According to r2SCAN+D3(BJ), Ti8Rh in I4/mmm has a computed bandgap of 0.0 eV.

At the r²SCAN level, In4GaAs3Sb2 in Imm2 (biaxially strained by +1.5% in the (010) plane) shows a mean density of states in a window of roughly ±0.2 eV centred on EF of 0.526 states/eV per atom, a strain-induced change in total energy of 4.719 meV atom⁻¹ and a half-trace of the in-plane stress tensor (compression negative) of 1.958 GPa.

According to PBE0, Cd2Hg2SSe3 in R3m has a computed bandgap of 1.1 eV.

At the WC level, K2TaNbO6 in Cm (remark: doubtful) shows a hole effective mass (harmonic mean over directions) of 1.674 m₀.

At the PET-MAD-S 1.6 (machine-learned potential) level, MgCd5S6 in C222 shows an incompressibility of 60 GPa.

According to GGA-PBEsol, SrNi3O4 in P4/mmm (remark: doubtful) has a spin polarisation in the vicinity of the Fermi level of -45.37 %.

According to r2SCAN+D3(BJ), CTe2 (carbon ditelluride) in Cmce (P = 3 GPa) has a cell length a of 6.164 Å, a unit-cell parameter b of 5.886 Å, a lattice parameter c of 8.834 Å, a crystallographic density Dx of 5.537 g cm⁻³, an average nearest-neighbour interatomic distance of 1.913 Å and a min. C–1NN distance of 1.913 Å.

According to PET-OMat-S (machine-learned potential), Na2ScSbSe4 in P2/m has a Hill-averaged shear modulus GH of 23.51 GPa, a VRH Young's modulus of 58.64 GPa, a νH of 0.247, a longitudinal wave velocity of the polycrystalline aggregate of 3.996 km/s, a vt (polycrystal) of 2.317 km/s and a Debye temperature (elastic) of 261.6 K.

At the GGA-PBEsol level, Hf2RhCu3 in P4mm shows an E_form of -0.4 eV/atom.

At the r²SCAN level, TaTi2S2Se4 in Cm shows a mean density of states in a window of roughly ±0.2 eV centred on EF of 0.424 states/eV per atom.

According to r²SCAN, epsilon-AuSn2 has a cell length a of 6.959 Å, a unit-cell parameter b of 7.065 Å, a lattice parameter c of 12.05 Å, a crystallographic density Dx of 9.740 g cm⁻³ and an average nearest-neighbour interatomic distance of 2.760 Å. Measurements on it find a = 6.898, b = 7.011, c = 11.773 Å (diffraction, on the paper's own axes) and a density of 10.07 g/cm³ (ε, orthorhombic).

According to HSE06+BSE, C6H8Tl2O4 in P-1 has a lowest direct exciton binding energy of 1.331 eV, an EX (lowest bright state) of 3.179 eV and a n(589 nm) with excitonic effects of 2.135.